With HSE06, we obtain for a (100)-oriented slab of Al2NbTa2 (thickness: approx. 14 Å, indexing: ordered cell, substitution: Zn for outermost Al) a workfunction of 4.3 eV.
Calculations on the point defect V_Hf[0] in NaCl-type hafnium monocarbide (calculated in a cell of 54 atoms) with r2SCAN (remark: doubtful: the cell's symmetry or starting geometry may have kept it from a lower structure) yield a N(E) within ~0.4 eV of EF of 0.204 states/eV per atom.
Calculations on Hg substituting for In in InGa2 in Fd-3m (1 in 8) with HSE06 (remark: doubtful) yield a N(E) within ~0.4 eV of EF of 0.406 states/eV per atom.
With PBEsol, we obtain for SnCd4Ge3As8 in I-4m2, no. 119 an atomic volume of 26 Å^3/atom.
Calculations on the point defect Rh_Zn[0] in Zn3Rh2La in P6/mmm, no. 191 (pure-element reservoirs, 36-atom supercell) with r²SCAN+SOC (remark: doubtful: it includes the strain energy of another functional's geometry) yield an E_f of 0.3 eV.
With MEAM (force field), we obtain for NiCo5Mn6 in Immm, no. 71 a lowest zone-center optical phonon frequency (negative if imaginary) of -66.36 1/cm.
With r2SCAN, we obtain for Pt2V3Ti3 in R32, no. 155 a N(E) within ~0.4 eV of EF of 0.802 states/eV per atom, a VRH shear modulus G of 104.2 GPa, a Hill-averaged Young's modulus of 266.7 GPa, a mixing energy relative to Ti3Pt and V3Pt in the Pm-3n structure of -23.85 meV per atom, a Voigt-Reuss-Hill Poisson ratio ν_VRH of 0.280 and a longitudinal wave velocity of the polycrystalline aggregate of 5.927 km s⁻¹.
Calculations on BaGaF5 in C2/c with r2SCAN yield an atomic volume of 17 Å^3/atom. As measured, BaGaF5 (P212121) has a volume of 14.02 Å³/atom (diffraction).
Calculations on a 2D slab of TaZr3Se8 with HSE12s yield a workfunction of 5.1 eV.
Calculations on Rh5Co3Cr in Imm2, no. 44 with PBEsol (remark: doubtful) yield an atomic volume of 12 Å^3/atom.
Calculations on Al4Co2TaTi in P4mm, no. 99 with HSE06 yield a ΔEf of -0.2 eV atom⁻¹.
Calculations on AgCa2 (110) in Pnma, no. 62 (5.3 Å thick layer) with HSE06 yield a workfunction of 2.8 eV.
Calculations on the point defect V_Co[0] (next to 4 Ag, 4 Co and 4 Nb) in Ag2Co4NbTi in P-4m2, no. 115 (pure-element reservoirs, 32-atom supercell) with r2SCAN (remark: doubtful) yield an E_f of 1.4 eV.
With HSE06, we obtain for the point defect Cd_Cu in ZnCuNiTi in F-43m, no. 216 (1 in every 8 substituted) a N(E) within ~0.4 eV of EF of 0.555 states/eV per atom.
Calculations on MgBa2SO6 (110) in Fm-3m, no. 225 (8.2 Å thick layer) with optB88-vdW (remark: doubtful: it includes the strain energy of another functional's geometry) yield a specific surface energy of 1.4 J m-2.
Calculations on the point defect Nb_W in Co7Mo5W in R3m, no. 160 (1 in every 4 substituted) with r2SCAN yield a N(E) within ~0.4 eV of EF of 1.061 states/eV per atom, an electron spin polarization in an energy window around EF of -21.41 % and a largest single-site spin moment (m_max) of 1.871 μB.